[WC+SOC] FeIn [Pm-3m]: net spin moment = 1.06 μB per atom
[r2SCAN+D3(BJ)] tetragonal NaN3 [No. 140]: electron effective mass m* = 0.97 m_e
[HSE06 hybrid DFT] tetragonal K4OBrI [No. 107]: calculated smallest direct gap = 2.342 eV
[r2SCAN meta-GGA] tetragonal Al4CN2O [No. 121] (remark: doubtful): c-axis lattice thermal conductivity at room temperature = 87.12 W m⁻¹ K⁻¹
[DFT (PBEsol)] Ru3Ni3Ge2Si [P-62m]: compression modulus = 244 GPa
[r2SCAN meta-GGA] orthorhombic Fr2S3 [No. 36]: enthalpy of formation = -0.96 eV atom⁻¹
[r2SCAN meta-GGA] tetragonal Ga2Mn2YC [No. 123], -3% uniaxial strain parallel to [100] (remark: without LO-TO splitting): top zone-centre optical mode = 614 cm-1
[PBEsol+SOC] rhombohedral NiF3 [No. 167]: maximum local spin moment = 0.784 μB, maximum absolute m_orb over all atomic sites = 0.051 μB
[r2SCAN meta-GGA] hexagonal H4NF, pressurized to 12 GPa: mean atomic volume = 7.2 Å³ per atom [experimental value: H4NF (P63mc) at ambient pressure: volume 10.17 Å³/atom (diffraction)]
[r2SCAN meta-GGA] triclinic CdZn3P8 [No. 1]: hole effective mass m_h* harmonically averaged over directions = 0.439 m_e, Γ-point frequency of the computational cell's topmost phonon branch = 475.7 cm-1, alloy formation enthalpy from the Pna21 parent compounds CdP2 and ZnP2 = 11.70 meV atom⁻¹
[DFT (PBEsol)] tetragonal SnBaLiNaO4 [No. 82]: enthalpy of formation = -2.02 eV atom⁻¹
[HISS] Ca3Li2Zn2P4 [P-3m1]: calculated smallest direct gap = 1.942 eV, hole effective mass m_h* harmonically averaged over directions = 0.296 m_e